First-principles data

rutile (TiO2) (+2% uniaxial strain along [001], other dimensions held) was studied in Buckingham (force field) (remark: without LO-TO splitting), where its top optical phonon equals 849 cm-1. Experiment gives unstrained TiO2 (rutile, P42/mnm) a highest zone-centre phonon of 826 cm⁻¹ (Raman-active B2g mode).

CaOsO3 [I4/mcm] was studied in PBE (remark: doubtful), where its density of states within about 0.2 eV of the Fermi level equals 0.558 states/eV per atom.

high quartz (SiO2) (+0.5% uniaxial strain along [0001]) was studied in r2SCAN, where its lattice constant a equals 5.052 Å, its lattice constant c equals 5.572 Å, its density equals 2.431 g/cm³, its mean distance to the nearest neighbour equals 1.609 Å, its shortest distance from O to its first shell of neighbours equals 1.609 Å and its longest distance from O to its first shell of neighbours equals 1.609 Å. Experiment gives unstrained SiO2 (β-quartz, P6222) a = 4.999, c = 5.459 Å and a density of 2533 kg/m³ (high-temperature phase).

AlN [P63/mmc] was studied in HSEsol, where its computed band gap equals 6.17 eV. Experimentally, AlN (phase not stated) has a band gap of 6.2 eV (298 K, second group's measurement, ±0.1 eV, optical absorption).

Within PET-OMat-S (machine-learned potential), wurtzite HgS [P63mc] (started as wurtzite) is found to have a volume of 27.0 Å³/atom. When HgS (F-43m) is measured, the volume is 25.05 Å³/atom (diffraction).

Within PBE+U, Li2CrGeO5 [Pmn21] is found to have a lattice constant a of 6.435 Å, a lattice constant b of 4.553 Å and a lattice constant c of 6.707 Å.

Within PBE, a nanosheet of TiMoSe2Te2 (on the lattice of WMoSe2Te2) is found to have a density of states within about 0.2 eV of the Fermi level of 0.615 states/eV per atom.

Within vdW-DF-cx, HgCd2S2Se [P3m1] is found to have a volume of 26.9 Å³/atom.

Within HSEsol, β-MoSi2 [P6222] is found to have a computed band gap of 0.56 eV.

RbKTe3 [Cmc21] was studied in r2SCAN, where its density equals 4.182 g/cm³, its mean distance to the nearest neighbour equals 3.146 Å, its lattice constant a equals 8.575 Å, its lattice constant b equals 11.31 Å, its lattice constant c equals 8.310 Å and its mean distance from the Te site to its first shell of neighbours equals 2.813 Å.

NbMo [Imma] (on the lattice of WMo) was studied in PBE, where its density of states within about 0.2 eV of the Fermi level equals 0.577 states/eV per atom, its mean Fermi velocity equals 7.340 10⁵ m/s, its Drude plasma energy (mean over directions) equals 7.780 eV and its resistivity times mean free path, ρλ (mean over directions) equals 6.876 10⁻¹⁶ Ω m².

ordered Mg0.5Zn0.5O [Pmc21] was studied in PBE0@PBE, where its computed band gap equals 4.61 eV. Measurements on Mg0.5Zn0.5O (alloy, P63mc) find a band gap of 4.5 eV (film).

Ba2ZrTaO6 [P4/mmm] (+2% uniaxial strain along [100]) was studied in PBE, where its density of states within about 0.2 eV of the Fermi level equals 0.203 states/eV per atom, its energy relative to the unstrained cell equals 4.296 meV/atom and its uniaxial stress, positive in tension equals 4.780 GPa.

AgAl5Te8 [F-43m] was studied in PBE, where its energy of formation equals -0.35 eV/atom.

Within WC, PbSi5C3Ge3 [P3m1] is found to have a density of states within about 0.4 eV of the Fermi level of 0.151 states/eV per atom.

delafossite CuInO2 [R-3m] was studied in r2SCAN, where its shear modulus (Hill average) equals 39.67 GPa, its Young's modulus (Hill average) equals 108.8 GPa, its elastic constant C11 equals 190.1 GPa, its elastic constant C13 equals 109.7 GPa and its elastic constant C33 equals 349.7 GPa.